Calculated properties

We ran DFT (PBEsol) on CoZn5 intermetallic (R32, #155) and found that its V/N is 12.7 A^3/atom.

When the zirconium telluride Zr3Te (Pm-3m, #221) (constrained to the Ti3Te lattice) is calculated with DFT-LDA (remark: doubtful), the mean Fermi speed is 4.314 10⁵ m/s.

When As1 Ge1 K1 (P3m1, #156) is calculated with sX-LDA, the theoretical minimum direct energy gap is 0.521 eV.

We ran TASK on Cu2SiTe3 (Cmc21) and found that its hole effective mass (harmonic mean over directions) is 0.273 m_e.

We ran r2SCAN meta-GGA on C1 N1 Nb2 Ta2 (P3m1, #156) (-1% biaxial strain parallel to (11-20)) (remark: without LO-TO splitting) and found that its ω_max(Γ) is 658 1/cm.

When the calcium tin fluoride Ca3SnF2 (Cmcm, #63) (-0.8% biaxial strain parallel to (001)) is calculated with PBE0+SOC, the theoretical E_gap is 2.00 eV.

When NiRu2 intermetallic (P-3m1, #164) is calculated with DFT (PBEsol) (remark: without LO-TO splitting), the ω_max(Γ) is 259 1/cm.

We ran DFT (PBEsol) on ZnNi intermetallic (R-3m, #166) and found that its density of states within about 0.2 eV of the Fermi energy is 0.711 states/eV per atom, its Drude ħω_p (rms average over x, y and z) is 4.680 eV, its basal-plane Drude plasma energy ħω_p is 3.921 eV, its ħω_p,c is 5.912 eV, its (ρλ)_avg over directions is 9.076 10⁻¹⁶ Ω m² and its ρ_0λ within the basal plane is 12.31 10⁻¹⁶ Ω m².

When ZrAg2In (P2/m) is calculated with DFT (PBEsol), the E_f is -0.12 eV atom⁻¹.

We ran rev-vdW-DF2 on BN (P-6m2) (-4.5% uniaxial strain along [1-100]) and found that its V/N is 8.5 A^3/atom. Experimentally, unstrained BN (F-43m) has a volume of 5.91 Å³/atom (diffraction).

We ran r2SCAN meta-GGA on Rb4ClBr3 (Pm-3m) (remark: without LO-TO splitting) and found that its ω_max(Γ) is 99 1/cm.

When AuAg2In (I-4m2) is calculated with PET-OMat-S (machine-learned potential), the VRH shear modulus G is 13.79 GPa, the Young's modulus E in the Hill approximation is 39.27 GPa, the elastic modulus C11 is 92.87 GPa, the elastic modulus C12 is 79.54 GPa, the elastic modulus C13 is 84.18 GPa and the elastic modulus C33 is 92.41 GPa.

When hexagonal ZnTe (P63mc, #186) (+3% [0001] uniaxial strain) is calculated with r2SCAN+D3(BJ), the theoretical minimum direct energy gap is 1.743 eV. In the lab, ZnTe (P63mc) shows a band gap of 2.3 eV (nanostructure, micro-photoluminescence of single nanowires at room temperature).

We ran DFT (PBEsol) on B1 C1 Co2 Pt2 Y4 (I4/mmm, #139) and found that its E_f is -0.57 eV atom⁻¹.

When ordered KInSi0.5Ge1.5O6 (P1, #1) is calculated with r2SCAN+D3(BJ) (remark: doubtful: it includes the strain energy of another functional's geometry), the mixing energy relative to KInGe2O6 and KInSi2O6 in the C2/c structure is 2.614 meV per atom.

When Zn2FeH6 (Fm-3m) is calculated with r2SCAN meta-GGA, the E_f is 0.12 eV atom⁻¹.

When ω-Ti (+2.4% [1-100] uniaxial strain) is calculated with rSCAN (remark: doubtful: the average over energy may be far from the value at the Fermi level itself, and can even change the other way), the density of states within about 0.2 eV of the Fermi energy is 0.841 states/eV per atom.

We ran PET-OMat-S (machine-learned potential) on Ge3 Pb3 Si2 (Pmm2, #25) and found that its VRH shear modulus G is 12.77 GPa, its Young's modulus E in the Hill approximation is 34.82 GPa, its Voigt-Reuss-Hill Poisson ratio ν_VRH is 0.363, its isotropic aggregate V_P is 3.076 km s⁻¹, its S-wave velocity of the polycrystalline material is 1.425 km s⁻¹ and its Debye temperature Θ_D from the average sound velocity is 154.6 K.

We ran r2SCAN meta-GGA on Ga1 O3 Sb1 (R3m, #160) (at 1.5 GPa) (remark: without LO-TO splitting) and found that its ω_max(Γ) is 694 1/cm.

We ran r2SCAN+D3(BJ) on S1 Se1 W1 (R3m, #160) and found that its frequency of the lowest Γ-point optical mode (negative values denote imaginary frequencies) is 205.6 1/cm.

When Au2 Ge1 Se2 Te2 Zn1 (P1, #1) is calculated with r2SCAN meta-GGA, the V/N is 27.5 A^3/atom.

When BaMgZnGa2 intermetallic (I-4m2, #119) (+2% [110] uniaxial strain) is calculated with HSE06 hybrid DFT, the frequency of the lowest Γ-point optical mode (negative values denote imaginary frequencies) is 82.28 1/cm.

When Ti3TaSi2 (Cmmm) is calculated with DFT (PBEsol), the isotropic aggregate V_P is 5.911 km s⁻¹, the S-wave velocity of the polycrystalline material is 3.053 km s⁻¹ and the Debye temperature Θ_D from the average sound velocity is 411.6 K.

When the titanium vanadium germanide TiVGe (I4/mmm, #139) (+1% [100] uniaxial strain) is calculated with HSEsol, the density of states within about 0.2 eV of the Fermi energy is 0.391 states/eV per atom, the E(ε) − E(0) is -0.057 meV per atom and the uniaxial stress (tension positive) is -0.120 GPa.

When Ta3W4Ti (Pmm2) is calculated with DFT (PBEsol), the Debye temperature Θ_D from the average sound velocity is 265.5 K.

We ran HSEsol on GeSi2 (Imma) (-1% biaxial strain in the (001) plane) and found that its theoretical E_gap is 0.85 eV.

When Mg5 S2 Te4 Zn1 (P3m1, #156) is calculated with AM05, the average electron effective mass is 0.21 m_e.

When Ti3NbPd2 intermetallic (P4/mmm, #123) is calculated with WC+SOC, the density of states within about 0.4 eV of the Fermi energy is 1.275 states/eV per atom.

When the zinc oxide ZnO (P3m1, #156) is calculated with DD-RSH-CAM, the theoretical minimum direct energy gap is 3.782 eV. In experiments on ZnO (P63mc), the band gap is 3.37 eV (powder, 10 K, photoluminescence).

We ran PET-OMat-S+D3(BJ) (machine-learned potential) on the zirconium sulfide ZrS3 (P21/m, #11) (-1.2% biaxial strain parallel to (001)) and found that its E(ε) − E(0) is 2.575 meV per atom and its average in-plane normal stress (+ tensile, − compressive) is -1.732 GPa.

We ran r2SCAN meta-GGA on the tantalum oxide Ta2O5 (Cmmm, #65) (remark: without LO-TO splitting) and found that its ω_max(Γ) is 859 1/cm.

We ran Stillinger-Weber (force field) on ordered Cd0.25Hg0.25Zn0.5Te (Cm, #8) (-1% [100] uniaxial strain) (remark: without LO-TO splitting) and found that its ω_max(Γ) is 268 1/cm.